* ordered FeSe$_{0.5}$Te$_{0.5}$, isolated sheet: revPBE (remark: doubtful) density of states N(E) averaged over approximately E$_F$ ± 0.2 eV 0.371 states/eV per atom, electron spin polarization in an energy window around E$_F$ -30.21 %
* monoclinic TaSbO$_5$ (space group #6), at 12 gigapascals: DFT-LDA V/N 11.7 Å^3/atom
* trigonal TiCaO$_2$Se (space group #156): r2SCAN meta-GGA calculated energy gap 0.89 eV
* monoclinic ordered Ge$_{0.5}$Si$_{0.5}$O$_2$ (space group #4), biaxially strained by +0.75% in the (001) plane: DFT (PBE) (remark: doubtful) directionally averaged hole effective mass (harmonic mean) 2.977 m₀
* rhombohedral InHg$_2$AgY$_4$ (space group #166): DFT (PBEsol) E$_{form}$ -0.53 eV per atom
* tetragonal TiMnIn$_2$Te$_4$ (space group #121): DFT (PBEsol) total magnetic moment per atom 0.00 μB per atom
* tetragonal lithium zinc thiophosphate (space group #82), at 2 gigapascals: DFT (PBE) softest optical mode frequency at q = 0 (negative if unstable) 83.39 1/cm, mean clamped-ion dielectric constant 4.995, long-wavelength refractive index n$_∞$ averaged over polarisation directions 2.235, double refraction (n$_e$ − n$_o$) 0.018
* MnPbCl$_2$I$_2$, isolated sheet, ε$_{biax}$ = +2.4% in plane: DFT (PBEsol) (remark: doubtful) electron band mass 2.64 m₀
* orthorhombic AlCuCo (space group #74): DFT (PBE) density of states N(E) averaged over approximately E$_F$ ± 0.2 eV 0.553 states/eV per atom, electron spin polarization in an energy window around E$_F$ -22.09 %, highest spin moment of any atom 0.972 μ_B
* orthorhombic TiWHf$_2$O$_8$ (space group #35), ε_[001] = -2.4%, uniaxial: DFT (PBEsol) total magnetic moment per atom 0.16 μB per atom
* orthorhombic NiCoRuSi$_6$ (space group #44): MS2 calculated energy gap 0.00 eV
* monoclinic GaCuCl$_4$ (space group #12): MACE-MPA-0+D3(BJ) (machine-learned potential) V/N 22.4 Å^3/atom; vs observed: GaCuCl4 (P-42c): volume 24.90 Å³/atom (288 K, diffraction)
* hexagonal ZrCo$_6$SiGe$_5$ (space group #187): DFT (PBE) V/N 13.2 Å^3/atom
* trigonal ordered In$_{0.75}$Ga$_{0.25}$Se$_{0.75}$S$_{0.25}$ (space group #156), biaxially strained by -3% in the (0001) plane: r2SCAN+rVV10 softest optical mode frequency at q = 0 (negative if unstable) 17.31 1/cm
* rhombohedral Hg$_7$S$_2$Se$_5$ (space group #160): DFT (PBE) theoretical density 7.435 g/cc, mean NN distance 2.669 angstrom, lattice constant a 4.380 angstrom, c-axis length 75.14 angstrom, average distance from the Hg site to its 4 nearest neighbors 2.683 angstrom
* tetragonal GaYP$_2$ (space group #115): r2SCAN meta-GGA softest optical mode frequency at q = 0 (negative if unstable) 71.80 1/cm
* Cu3Al (space group Pmmn): SevenNet-0 (machine-learned potential) V/N 12.4 Å^3/atom
* tetragonal ordered Sn$_{0.125}$Ge$_{0.125}$Si$_{0.75}$ (space group #111), +2.25% axial strain along [110] at fixed cross-section: GW (G0W0@PBE) calculated energy gap 0.53 eV
* CsTlHfF6 (space group P3m1): WC K$_0$ 32 GPa
* orthorhombic Ni$_3$Fe$_3$O$_8$ (space group #44): MACE-MPA-0 (machine-learned potential) V/N 11.0 Å^3/atom
* tetragonal lithium indium diselenide (space group #115): SevenNet-l3i5 (machine-learned potential) second-order elastic constant C$_{44}$ 16.81 GPa, Poisson's ratio ν$_H$ in the Hill approximation 0.301, polycrystalline longitudinal elastic wave velocity v$_l$ 3.411 km s⁻¹, shear sound speed (polycrystalline) 1.819 km s⁻¹, Debye temperature from elastic constants 201.5 K; vs observed: LiInSe2 (Pna21): Debye temperature 265 K (calorimetric, adiabatic microcalorimetry from 2 K)
* layered perovskite Nb$_2$LaLiO$_7$ (space group #119): r2SCAN meta-GGA lattice constant a 3.870 angstrom, c-axis length 19.66 angstrom, theoretical density 5.004 g/cc, mean NN distance 2.011 angstrom
* Ge2SSe (space group R-3m): DFT-LDA G$_{VRH}$ 55.86 GPa, VRH-averaged elastic modulus E 133.4 GPa, second-order elastic constant C$_{11}$ 142.7 GPa, second-order elastic constant C$_{12}$ 28.71 GPa, second-order elastic constant C$_{13}$ 46.99 GPa, second-order elastic constant C$_{33}$ 122.0 GPa
* hexagonal ReWTe$_4$ (space group #187), at 4 gigapascals: rev-vdW-DF2 density of states N(E) averaged over approximately E$_F$ ± 0.2 eV 0.625 states/eV per atom
* GaAl2P3 (space group I-4m2), -2% biaxial strain in the (100) plane: DFT-LDA V/N 19.6 Å^3/atom
* tetragonal SnPbCs$_2$I$_6$ (space group #123): DFT (PBEsol) V/N 49.6 Å^3/atom
* trigonal GaLiOTe (space group #156): DFT-LDA density of states N(E) averaged over approximately E$_F$ ± 0.2 eV 0.409 states/eV per atom, average v$_F$ 6.021 10⁵ m/s
* cubic niobium nitride, at 9 gigapascals: DFT (PBEsol) second-order elastic constant C$_{44}$ 94.35 GPa, Poisson's ratio ν$_H$ in the Hill approximation 0.312, polycrystalline longitudinal elastic wave velocity v$_l$ 8.238 km s⁻¹, shear sound speed (polycrystalline) 4.309 km s⁻¹, Debye temperature from elastic constants 661.0 K; vs observed: NbN (Fm-3m) at ambient pressure: C44 117 GPa (295 K, neutron scattering), Poisson's ratio 0.26 (sound velocity), Debye temperature 363 K (calorimetric, heat capacity); NbN (hexagonal epsilon-NbN, P63/mmc) at ambient pressure: longitudinal speed of sound 8.77 km/s (ceramic, 300 K, ultrasonic interferometry), transverse speed of sound 4.91 km/s (ceramic, 300 K, ultrasonic interferometry)
* orthorhombic sodium ferrate(V) (space group #31), biaxially strained by +1.6% in the (001) plane: DFT (PBE) total magnetic moment per atom 0.38 μB per atom
* wurtzite CdS (space group P63mc), +4.5% shear strain between [11-20] and [0001]: HSE06@PBE calculated minimum direct band gap 1.909 eV; vs observed: unstrained CdS (hexagonal, P63mc): band gap 2.42 eV
* LuTaO4 (space group P-4m2), at 1.5 GPa: PBE0@PBE calculated energy gap 5.22 eV
* InPtZn (space group Imma), -2.4% uniaxial strain along [001]: DFT (PBEsol) lattice constant a 5.277 angstrom, b 5.483 angstrom, c-axis length 6.976 angstrom, theoretical density 12.35 g/cc, mean NN distance 2.691 angstrom, shortest Pt nearest-neighbour distance 2.581 angstrom